DFT results

DFT (PBEsol) run on cubic perovskite lead metastannate finished: cell volume per atom = 13.5 Å3/atom [measured: PbSnO3 (Fd-3m): volume 15.39 Å³/atom (diffraction)]
DFT (PBE) run on Pb2SSe (space group R-3m) (remark: without LO-TO splitting) finished: highest optical phonon frequency at Γ = 182 cm-1
PET-OMat-S (machine-learned potential) run on YTaSe4 (space group Cmc2_1), at 1.5 GPa finished: cell volume per atom = 24.6 Å3/atom
r2SCAN meta-GGA run on RuCoNi2 (space group F-43m) (remark: doubtful: it includes the strain energy of another functional's geometry) finished: ΔHf = 0.15 eV per atom
r2SCAN meta-GGA run on BaSrPb2O6 (space group Imm2) finished: calculated Eg^dir = 0.545 eV
DFT (PBEsol) run on In4Ga2P3Sb3 (space group Cm), +0.8% biaxial strain in the (001) plane finished: longest Ga–X distance (X = first-shell neighbor) = 2.677 Å, (001) out-of-plane strain = -0.692 %
DFT (PBE) run on BiCuSeO (space group P4/nmm), at 8 GPa finished: cell volume per atom = 16.3 Å3/atom
PET-OMat-S (machine-learned potential) run on HgCd2S2Se (space group P3m1) finished: cell volume per atom = 27.6 Å3/atom